With PBE, we obtain for a freestanding sheet of NbS2 (both in-plane lattice constants changed by +3%) (remark: without LO-TO splitting) a top zone-centre optical mode of 364 cm⁻¹.

Calculations on CuPt-ordered InSb0.5As0.5 [#160] with r²SCAN (remark: doubtful) yield a DOS near E_F (about ±0.2 eV) of 0.016 states/eV per atom.

Calculations on orthorhombic Cu3TaAs2I2 [#35] (+1.5% (010) biaxial strain, out-of-plane dimension fixed) with PBEsol yield a calculated smallest direct gap of 0.850 eV.

Calculations on orthorhombic CoAgCu3 [#44] (-1% uniaxial deformation along [010]) with EAM (force field) (remark: doubtful: it relaxed to a cell whose proportions differ from the given one's by over 8%) yield an E_strain of 0.103 meV/atom and a uniaxial stress (tension positive) of -0.249 GPa.

Calculations on orthorhombic MgCrO4 [#63] (-1% uniaxial deformation along [001]) with PBEsol yield a volume per atom of 12.0 Å³ per atom. In the lab, unstrained MgCrO4 (Cmcm) shows a volume of 11.78 Å³/atom (diffraction).

Calculations on triclinic Cu2CrP2O8 [#2] with PBE+U yield a lattice parameter a of 5.108 Å, a b lattice parameter of 5.699 Å and a c-axis lattice parameter of 6.225 Å.

Calculations on BiSbAs2O10 [P-1] (-1% biaxial strain in the (100) plane) with WC yield an electron band mass of 0.70 m₀.

Calculations on hexagonal LaCdGa [#187] with PBEsol yield a DOS near E_F (about ±0.2 eV) of 0.819 states/eV per atom and a mean magnitude of the group velocity on the Fermi surface of 3.794 10⁵ m/s.

With MACE-MPA-0 (machine-learned potential), we obtain for ScSb2FeO6 [R3m] (remark: without LO-TO splitting) a top zone-centre optical mode of 664 cm⁻¹.

With PBEsol, we obtain for cotunnite (PbCl2) [#62] (+1.6% [100] uniaxial strain, lateral dimensions fixed) a calculated smallest direct gap of 3.882 eV. When unstrained PbCl2 (orthorhombic, Pnma) is measured, the band gap is 4.88 eV (298 K).

With PBE, we obtain for tetragonal Ge3C [#115] (-1% uniaxial deformation along [100]) a volume per atom of 17.5 Å³ per atom.

Calculations on tetragonal Fe2Ni3 [#139] with WC yield a DOS near E_F (about ±0.2 eV) of 0.741 states/eV per atom, a DOS spin polarization near E_F of -48.31 % and a max. atomic spin moment m_s of 2.636 μB.

Calculations on orthorhombic TiPO4 [#63] (+1% isotropic strain within the (010) plane) with PBE+U yield a calculated VBM–CBM gap of 0.00 eV.

Calculations on AlB2-type ScB2 [#191] (+2% [11-20] uniaxial strain, lateral dimensions fixed) with SevenNet-l3i5 (machine-learned potential) yield a wavenumber of the lowest-lying optical phonon at the Brillouin zone centre (negative if imaginary) of 341.5 cm⁻¹.

With EAM (force field), we obtain for FePdNiPt [P4/mmm] (+2.4% biaxial strain in the (001) plane) a volume per atom of 13.1 Å³ per atom.

With PBE, we obtain for tetragonal ordered Ta0.5Nb0.5Ru [#123] (+1.5% isotropic strain within the (001) plane) a DOS near E_F (about ±0.2 eV) of 0.895 states/eV per atom.

With PET-OMat-S (machine-learned potential), we obtain for hexagonal InAs [#194] an incompressibility of 55 GPa. Experimentally, InAs (F-43m) has a bulk modulus of 57.9 GPa (from measured elastic constants).

Calculations on SnSiO4 [P321] with SevenNet-0 (machine-learned potential) yield a volume per atom of 19.9 Å³ per atom.

With PBEsol, we obtain for cubic WO3 (+1% isotropic strain within the (001) plane) a volume per atom of 14.0 Å³ per atom. As measured, unstrained WO3 (P21/c) has a volume of 13.22 Å³/atom (diffraction).

With PET-MAD-S 1.6 (machine-learned potential), we obtain for CdPb3STe3 [Pmm2] a wavenumber of the lowest-lying optical phonon at the Brillouin zone centre (negative if imaginary) of -27.79 cm⁻¹.

Calculations on Sn2NF4Br [Pmmm] with PET-MAD-S 1.6 (machine-learned potential) yield an incompressibility of 73 GPa.

With r²SCAN, we obtain for vacancy-ordered double perovskite Cs2SnI6 (+2% [001] uniaxial strain, lateral dimensions fixed) a calculated smallest direct gap of 0.466 eV.

Calculations on trigonal ReVS2Se2 [#156] (at 1.5 GPa) with PBE+D3(BJ) yield a lattice parameter a of 3.176 Å, a c-axis lattice parameter of 11.70 Å, a calculated density of 7.463 g cm⁻³, an average nearest-neighbor distance of 2.399 Å and a mean distance d_avg of the 6 nearest atoms from the Re site of 2.458 Å.

Calculations on La2YTiO6 [P3m1] with SevenNet-l3i5 (machine-learned potential) yield a formation energy of -3.16 eV/atom.

Calculations on a sheet of ZrSn2S6 (+1% biaxial strain in its plane) with HSE06@PBE yield a calculated smallest direct gap of 2.256 eV.

Calculations on tetragonal K2SnCl6 (-3% uniaxial deformation along [001]) with r²SCAN yield a volume per atom of 27.7 Å³ per atom. In the lab, unstrained K2SnCl6 (P4/mnc) shows a volume of 27.61 Å³/atom (diffraction).

With PBE, we obtain for tetragonal CrNi3Tl2Se4 [#115] (-1% uniaxial deformation along [001]) a magnetization M of 0.23 μ_B/atom.

With GFN1-xTB (tight binding), we obtain for trigonal Ga2AlBAs4 [#156] (-3% uniaxial deformation along [1-100]) a wavenumber of the lowest-lying optical phonon at the Brillouin zone centre (negative if imaginary) of 28.74 cm⁻¹.

Calculations on tetragonal Pb2ScTaO6 [#123] (using the Ba2ScTaO6 cell parameters) with HSE03 yield a calculated smallest direct gap of 3.001 eV.

With PBE, we obtain for HgAg3 [Pm-3m] an elastic modulus C44 of 32.07 GPa, an isotropic Poisson ratio (VRH) of 0.377, a polycrystalline longitudinal sound velocity of 3.098 km s⁻¹, an aggregate shear-wave velocity V_S of 1.378 km s⁻¹ and a Debye temperature from elastic constants of 173.7 K.

Calculations on beta-LiAlH4 with GW (G0W0@PBE) yield a calculated VBM–CBM gap of 5.63 eV.

Calculations on Hf3ZrO8 [Amm2] (+3% uniaxial strain along [001], other dimensions held) with HSE06@PBE yield a calculated VBM–CBM gap of 6.45 eV.